Computed values

| compound | symmetry | case | functional | remark | result | measured |
|---|---|---|---|---|---|---|
| TaV2Si6 | C222 | - | HISS | - | density of states within about 0.2 eV of the Fermi level 0.295 states/eV per atom | - |
| trigonal bismuth selenochloride (BiSeCl) | P3m1 | - | r²SCAN+D4 | - | formation energy -0.8 eV per atom | - |
| tetragonal Ca3Ga2O6 | I4/mmm | P = 9 GPa | r2SCAN | - | static dielectric constant 22 | - |
| BaSiF6 | R-3m | - | PBEsol | - | volume 13 Å³ per atom | volume = 13.08 Å³/atom (diffraction) |
| cubic Lu3YO | Pm-3m | P = 0.5 GPa | PBEsol | - | density of states within about 0.2 eV of the Fermi level 1.133 states/eV per atom | - |
| cubic ScMnCo4 | F-43m | - | PBEsol | - | lowest optical phonon at the zone centre (negative if imaginary) 159.9 cm⁻¹ | - |
| Cd2ZrO4 | Imma | on the lattice of Mg2ZrO4 | PBEsol | without LO-TO splitting | highest zone-center phonon frequency 779 cm⁻¹ | - |
| tetragonal Sc2ZrAlC | P4/mmm | - | r2SCAN | - | lattice constant a 4.472 Å; lattice constant c 4.550 Å; density 4.017 g/cm³; mean distance to the nearest neighbour 2.429 Å | - |
| rhombohedral CaBi2SnO6 | R3 | +1% [11-20] uniaxial strain | PBEsol | - | lowest optical phonon at the zone centre (negative if imaginary) 71.63 cm⁻¹; mean electronic relative permittivity 5.651; long-wavelength refractive index (mean over directions) 2.377 | - |
| Zr2TaIr | P42/mmc | on the lattice of Ti2TaIr | PBEsol | - | resistivity from phonons at 300 K (in the basal plane) 26.66 μΩ cm; resistivity from phonons at 300 K (along c) 31.12 μΩ cm; electron-phonon coupling constant λ 0.519; electrons' mean free path at 300 K 4.010 nm | - |
| monoclinic CsRbGe2F6 | Pm | - | r2SCAN | - | volume 21 Å³ per atom | - |
| trigonal silicon phosphide (SiP) | P-3m1 | - | rev-vdW-DF2 | - | calculated smallest direct gap 1.892 eV | SiP (Cmc21): band gap = 1.71 eV |